Calculated properties

Experiment gives LaSn3 (Pm-3m) a volume of 27.34 Å³/atom (diffraction). L12 lanthanum tristannide in #221 was studied in MACE-MPA-0 (machine-learned potential), where its cell volume per atom equals 27.7 Å^3/atom.
Within DFT (PBEsol), rhombohedral Cd2Ga3InO8 in #166 (under biaxial strain of -1.2% in the (0001) plane) is found to have a cell volume per atom of 11.9 Å^3/atom.
Measurements on AlSb (zincblende, F-43m) find a bulk modulus of 58 GPa. wurtzite aluminum antimonide was studied in DFT (PBEsol), where its bulk modulus B equals 54 GPa.
Within DFT (PBE), rhombohedral AsAuO2 in #166 is found to have a harmonic average of the effective mass of holes over crystal directions of 1.422 m₀.
Measurements on HfGeO4 (I41/a) find a volume of 10.34 Å³/atom (diffraction). Within PET-OMat-S (machine-learned potential), HfGeO4 in I41/a is found to have a cell volume per atom of 10.5 Å^3/atom.
Within r2SCAN+rVV10, trigonal As2In3P in #156 is found to have an arithmetic mean of the Voigt and Reuss shear moduli of 30.34 GPa, an aggregate Young's modulus Y (VRH) of 78.55 GPa, a C11 of 111.0 GPa, a C12 of 43.62 GPa and a C13 of 36.38 GPa.
Within GFN1-xTB (tight binding), orthorhombic C3GeSi4 in #25 (external pressure of 4 GPa) is found to have a cell volume per atom of 14.0 Å^3/atom.
monoclinic AsIn6P4Sb in #8 was studied in DFT (PBE), where its a-axis length equals 22.44 Å, its length of lattice vector b equals 4.319 Å, its length of lattice vector c equals 7.490 Å, its density ρ equals 4.896 g/cm3, its average nearest-neighbor distance ⟨d_NN⟩ equals 2.610 Å and its β (conventional cell) equals 109.4 deg.